Computed values

Task: estimate the DFT-HSE06 result for TaRuSb (space group F-43m) (+1.2% uniaxial strain along [001]).
Answer: calculated direct gap Eg,dir 2.601 eV

Task: estimate the MACE-MPA-0 (machine-learned potential) result for Zr3Te (space group P4/mmm, No. 123) (remark: without LO-TO splitting).
Answer: highest-frequency Γ mode without LO–TO splitting 177 cm⁻¹

Q: What does DFT-PBEsol give for CsLaZnTe3 (space group Cmcm, No. 63)?
A: The cell volume per atom is 37.6 A^3/atom.
In the lab, it shows a volume of 37.97 Å³/atom (153 K, diffraction).

Task: estimate the DFT-PBEsol result for Cr5W (space group C2/m, No. 12).
Answer: lowest zone-center optical phonon frequency (negative if imaginary) 159.0 cm⁻¹

Task: estimate the DFT-PBEsol result for orthorhombic ZnGeN2 (space group Pna2_1, No. 33).
Answer: E_form -0.30 eV atom⁻¹

Q: What does DFT-PBEsol give for NaCl-type InP (remark: doubtful)?
A: The electronic DOS in a window of about ±0.4 eV centered on the Fermi energy is 0.495 states/eV per atom.

Q: What does DFT-r2SCAN give for MgZn3Ge4O12 (space group C2, No. 5)?
A: The conduction-band effective mass is 0.31 m_0.

Q: What does DFT-PBEsol give for Cu2In2Se3S (space group C2, No. 5) (at a pressure of 4 GPa)?
A: The cell volume per atom is 22.0 A^3/atom.

Q: What does rVV10 give for SiSSe (space group C2/m) (-3% biaxial strain in the (001) plane)?
A: The strain energy is 11.33 meV per atom and the mean in-plane normal stress in the tension-positive convention is -2.444 GPa.

Q: What does DFT (LDA) give for SrZnO2 (space group Pnma, No. 62)?
A: The cell volume per atom is 13.0 A^3/atom.
In experiments on it, the volume is 13.90 Å³/atom (diffraction).

Task: estimate the DFT-PBEsol result for CaPtAgGe2 (space group I-4m2, No. 119).
Answer: crystallographic density Dx 8.454 g/cm^3, nearest-neighbor distance averaged over all atoms 2.661 Å, cell parameter a 4.333 Å, c 10.21 Å and mean distance d_avg of the 16 nearest atoms from the Ca site 3.326 Å

Task: estimate the PET-OMat-S (machine-learned potential) result for Au4PdIn (space group C2/m, No. 12).
Answer: lowest zone-center optical phonon frequency (negative if imaginary) 53.32 cm⁻¹

Task: estimate the HSE12s result for SrMg3Ga (space group Cmcm, No. 63).
Answer: cell volume per atom 27.1 A^3/atom

Task: estimate the DFT-r2SCAN result for Li5PS (space group P4/mmm) (+1.6% uniaxial strain along [001]).
Answer: lowest zone-center optical phonon frequency (negative if imaginary) 165.1 cm⁻¹, mean electronic dielectric constant ε∞ 5.186, long-wavelength index of refraction (isotropic average) 2.277 and birefringence (ne − no) -0.009

Task: estimate the MACE-MPA-0 (machine-learned potential) result for Sr4Sn4As3P (space group Cm).
Answer: cell volume per atom 28.6 A^3/atom

Task: estimate the DFT-HSE06 result for Rb2PdF3Br (space group Amm2).
Answer: cell parameter a 3.911 Å, b-axis lattice constant 10.33 Å, c 8.245 Å, crystallographic density Dx 4.128 g/cm^3, nearest-neighbor distance averaged over all atoms 2.296 Å and mean nearest-neighbor distance dNN(F) 1.981 Å